Simulation summary

[HSE12s] rhombohedral KScSe2 [R3m, no. 160], (11-20) slab, d_slab = 13.8 Å: calculated band gap = 2.5 eV
[r²SCAN] rhombohedral Sc4Pt3Ga [R-3m, no. 166], (11-20) slab, d_slab = 4.6 Å: calculated band gap = 0.0 eV
[MS0] tetragonal Fr2SnI4 [I4/mmm, no. 139]: calculated band gap = 1.0 eV
[r²SCAN] Sc4ZnC2Bi [P-6m2], (11-20) surface, 5.0 Å film: calculated band gap = 0.0 eV
[r²SCAN] TaW2Mo, (010) film, about 11 Å thick (on the ordered crystal's own axes), with Nb for the outermost Mo: calculated band gap = 0.0 eV
[r²SCAN] orthorhombic Ag2Al6AsP3Te4 [Fmm2, no. 42]: calculated band gap = 0.9 eV
[HSE06] tetragonal Zr4NbPd3 [P4/mmm, no. 123], (110) slab, d_slab = 7.2 Å: calculated band gap = 0.0 eV
[BLYP] Ti4Nb2Mo [P-1], (001) surface, 18.1 Å film: calculated band gap = 0.0 eV
[HSE06] tetragonal Pt8Ge [I4/mmm, no. 139], (100) slab, d_slab = 12.4 Å: calculated band gap = 0.0 eV
[HSE06] C40 TiSi2 [P6222], (0001) surface, 10.9 Å film: calculated band gap = 0.0 eV [lab value: bulk TiSi2 (Fddd): band gap 0 eV (a metal, no gap)]
[HSE06] cubic CaPtGe [P2_13, no. 198]: calculated band gap = 0.0 eV
[PBEsol] SrAlSiH, (11-20) film, film thickness ~8 Å: calculated band gap = 0.5 eV
[MS1] orthorhombic MoWPt2Pd2 [Pmm2, no. 25]: calculated band gap = 0.0 eV
[TM] FePd2Zn, (110) film, film thickness ~8 Å: calculated band gap = 0.0 eV
[r²SCAN+rVV10] L21 YAg2In, (110) slab, d_slab = 9.7 Å: calculated band gap = 0.0 eV
[HISS] VIrGa [P-62m], (10-10) surface, 12.4 Å film: calculated band gap = 0.0 eV